InGa2N3 (space group P63mc), neutral V_N center (next to 3 Ga and 1 In), supercell size: 36 atoms; GGA-PBE (remark: doubtful: the moment doesn't fit the electron count, so bands are partly filled on this k-mesh); net spin moment of the cell: 0.875 μB; largest spin moment on one atom: 0.088 μB
SnHfGeSiO8 (space group Pmmm); SevenNet-l3i5 (machine-learned potential); formation energy: -2.2 eV/atom
La2MnCoSi2 (space group P-4m2); GGA-PBEsol; lattice constant a: 4.063 Å; lattice constant c: 7.006 Å; density: 6.431 g/cm³; mean distance to the nearest neighbour: 2.545 Å; mean distance from Mn to its 4 nearest neighbours: 2.321 Å
TaSi5Ge6 (space group P-4m2); GGA-PBEsol; density of states within about 0.4 eV of the Fermi level: 0.332 states/eV per atom
cubic TaC(110), 6.3 Å thick film; r2SCAN+rVV10; work function: 4.2 eV; vs expt.: TaC (Fm-3m): work function = 3.93 eV (298 K)
BaSrZrTiO6 (space group F-43m); r²SCAN (remark: doubtful: the cell and its end members may not have kept one structure); energy of mixing from BaSrTi2O6 and BaSrZr2O6 in the R3m structure: -0.400 meV/atom
bulk Janus 3R-MoSSe; HSE; computed band gap: 1.2 eV; vs expt.: MoSSe (P3m1): optical gap = 1.78 eV (film, 1 layer, 0 K, photoluminescence of the neutral exciton)
TiZrN2 (space group P4/mmm), neutral V_Ti center, supercell size: 32 atoms; GGA-PBEsol; mean outward shift of the defect site's first shell of neighbours: 0.121 Å; largest shift of a host atom: 0.121 Å